First-principles data

Mg₅S₄Te in I4̄m2, No. 119, (001) biaxial strain, ε = +1.5% by HSE06 (remark: without LO-TO splitting) -> ω_max(Γ) 379 1/cm
Sr2TaNO3 in Cmcm, -3.6% biaxial strain in the (010) plane by PBEsol (remark: without LO-TO splitting) -> ω_max(Γ) 1006 1/cm
InGa₄P₃Sb₂ in R3m, No. 160, (0001) biaxial strain, ε = +3% by PBEsol (remark: doubtful: differences from other cells or methods may come from unequal k-meshes, smearings or other settings; without LO-TO splitting) -> ω_max(Γ) 347 1/cm
CsKSbF6 in P3m1, on the lattice of CsKBiF6 by PBEsol (remark: without LO-TO splitting) -> ω_max(Γ) 481 1/cm
Cd₄SSe₂Te in Pmm2, No. 25 by Stillinger-Weber (force field) (remark: without LO-TO splitting) -> ω_max(Γ) 364 1/cm
strontium indium oxide (Sr₃InO) in Pm3̄m, No. 221, (001) biaxial strain, ε = -2% by r2SCAN (remark: without LO-TO splitting) -> ω_max(Γ) 257 1/cm
Ru2Al3 in I4/mmm, -3% biaxial strain in the (110) plane by HSE06 (remark: without LO-TO splitting) -> ω_max(Γ) 457 1/cm
sodium lanthanum mercury bromide (NaLaHgBr₆) in P312, No. 149, pressure: 1 GPa by PBEsol (remark: without LO-TO splitting) -> ω_max(Γ) 169 1/cm
yttrium titanium lead germanide (Y₄Ti₄Pb₃Ge) in I4mm, No. 107 by PET-OMat-S (machine-learned potential) (remark: without LO-TO splitting) -> ω_max(Γ) 218 1/cm
vanadium sulfide (VS₂) in P6₃mc, No. 186 by r²SCAN+D3(BJ) (remark: doubtful; without LO-TO splitting) -> ω_max(Γ) 410 1/cm; vs observed: VS2 (P-3m1): highest zone-centre phonon = 390 cm⁻¹ (powder, 5 K, far-infrared absorption in a CsI pellet)
CaYIr₂Ga intermetallic in Imm2, No. 44, applied [001]–[100] shear of +4.5% by PBEsol (remark: without LO-TO splitting) -> ω_max(Γ) 237 1/cm
francium tin chloride (Fr₂SnCl₄) in I4/mmm, No. 139 by HSE06 (remark: without LO-TO splitting) -> ω_max(Γ) 183 1/cm
Ti₂Pt intermetallic in I4/mmm, No. 139 by PBEsol (remark: without LO-TO splitting) -> ω_max(Γ) 330 1/cm
Li₂Tl₂STe₃ in C2, No. 5 by rev-vdW-DF2 (remark: without LO-TO splitting) -> ω_max(Γ) 389 1/cm
Pb₅Si₂C in P3m1, No. 156 by LDA (remark: without LO-TO splitting) -> ω_max(Γ) 862 1/cm
TiCu₂Co₂ intermetallic in I4/mmm, No. 139 by MACE-MPA-0 (machine-learned potential) (remark: without LO-TO splitting) -> ω_max(Γ) 245 1/cm